DFT results

We ran HSE on the (010) surface of Ga4NP2As in Cm (5.6 Å film) and found that its calculated direct gap Eg,dir is 1.361 eV.
We ran HSE on a (010) film of Pb3Sn2Se5 (about 9 Å thick ({100} on the underlying cubic axes)) and found that its calculated direct gap Eg,dir is 0.909 eV.
When a monoclinic Au2 Cs1 F7(0 0 1) slab in #15 (6.3 Å film) is calculated with HISS+SOC, the calculated direct gap Eg,dir is 5.240 eV.
When the (100) surface of Cs2HgSnTe4 in I-42m (9.0 Å film) is calculated with HISS, the calculated direct gap Eg,dir is 2.288 eV.
We ran r²SCAN on the (001) surface of BaLa2SnO6 in P21/c (8.7 Å film) and found that its calculated direct gap Eg,dir is 3.223 eV.
When a free-standing 2D crystal of rhombohedral H1 Nb1 Po2 in #160 (1 layer) is calculated with HISS, the calculated direct gap Eg,dir is 2.265 eV.
When a (11-20)-oriented slab of Rb1 S2 Sc1 (about 10 Å thick) is calculated with LDA, the calculated direct gap Eg,dir is 1.504 eV.
When a free-standing 2D crystal of trigonal Pt1 Se6 Sn2 in #162 (4 layers) is calculated with vdW-DF2, the calculated direct gap Eg,dir is 1.123 eV.
When cubic Ag1 Bi1 Sr2 in #225 is calculated with HSE12s (remark: doubtful: the gap is so narrow that the bands may be crossed or inverted), the calculated direct gap Eg,dir is 0.052 eV.
We ran HSE12 on a tetragonal BaO2(1 0 0) slab (3.8 Å film) and found that its calculated direct gap Eg,dir is 4.343 eV.
When a hexagonal Fr1 Sc1 Se2(11-20) slab in #194 (4.0 Å film) is calculated with N12-SX, the calculated direct gap Eg,dir is 3.396 eV.
When a trigonal Pb6 Se5 Te1(10-10) slab in #164 (3.8 Å film) is calculated with HSE, the calculated direct gap Eg,dir is 1.328 eV.
When a free-standing 2D crystal of rhombohedral Ge6 Se8 Sn1 in #148 (2 layers) is calculated with HISS, the calculated direct gap Eg,dir is 1.331 eV and the hole eff. mass (directional harmonic avg.) is 1.190 m0.
We ran HSE on a (010)-oriented slab of Cd1 Ge1 N2 (about 14 Å thick (on the ordered crystal's own axes), with Hg for the outermost Cd) and found that its calculated direct gap Eg,dir is 2.264 eV.
We ran HSE on orthorhombic Ba1 S3 in #41 and found that its calculated direct gap Eg,dir is 2.192 eV. Experiment gives Ba1 S3 (P-421m) an optical gap of 2.6 eV (give or take 0.1, at room temperature, from a Tauc plot of transmittance, on a polycrystalline film).
When a free-standing 2D crystal of monoclinic Hf1 S2 Se2 Ti1 in #6 (1 layer) is calculated with rev-vdW-DF2 (remark: doubtful: the gap is so narrow that the bands may be crossed or inverted), the calculated direct gap Eg,dir is 0.157 eV.
We ran HISS on a trigonal Hg2 S3 Te1 Zn2(11-20) slab in #156 (10.1 Å film) and found that its calculated direct gap Eg,dir is 1.721 eV.
When monoclinic B1 Bi1 Ca1 S4 in #12 is calculated with HSE06+D3, the calculated direct gap Eg,dir is 2.730 eV.
When a rhombohedral F6 Sr1 Ti1(11-20) slab in #166 (7.2 Å film) is calculated with HSE, the calculated direct gap Eg,dir is 7.119 eV.
We ran optPBE-vdW on monoclinic Pt1 S5 Se5 Sn4 in #8 and found that its calculated direct gap Eg,dir is 0.781 eV.
We ran LDA on orthorhombic Bi1 Ca2 Na3 O6 in #70 and found that its calculated direct gap Eg,dir is 1.878 eV.
We ran HSE on a tetragonal K3 O4 V1(1 0 0) slab in #121 (8.3 Å film) and found that its calculated direct gap Eg,dir is 3.945 eV.
We ran sX-LDA on GaAlBAs3 in Cm and found that its calculated direct gap Eg,dir is 1.397 eV.
When GaAlS3 in Pnma is calculated with SCAN, the calculated direct gap Eg,dir is 3.217 eV.
When a tetragonal Bi1 La1 O2 Te1(1 0 0) slab in #107 (6.1 Å film) is calculated with HSE, the calculated direct gap Eg,dir is 0.708 eV.
We ran HSEsol on rhombohedral In2 S2 Se1 in #166 and found that its calculated direct gap Eg,dir is 1.371 eV and its hole eff. mass (directional harmonic avg.) is 0.850 m0.
We ran HSE on an orthorhombic As1 Bi1 Sr3(1 0 0) slab in #59 (7.2 Å film) and found that its calculated direct gap Eg,dir is 0.407 eV.
We ran HISS+SOC on a rhombohedral Ca1 La2 O6 Zr1(10-10) slab in #148 (3.4 Å film) and found that its calculated direct gap Eg,dir is 4.819 eV.
When an orthorhombic Mg1 Sb2 Sr2(0 1 0) slab in #36 (8.8 Å film) is calculated with HSE, the calculated direct gap Eg,dir is 1.371 eV.
When Ga3Al2P2Sb3 in R3m is calculated with HSE (remark: doubtful), the calculated direct gap Eg,dir is 0.247 eV.
When HfZr4Se10 in C2/m is calculated with SCAN+rVV10, the calculated direct gap Eg,dir is 0.694 eV.
We ran AM05 on an orthorhombic C1 Rb1(0 1 0) slab in #62 (4.7 Å film) (remark: doubtful) and found that its calculated direct gap Eg,dir is 3.744 eV.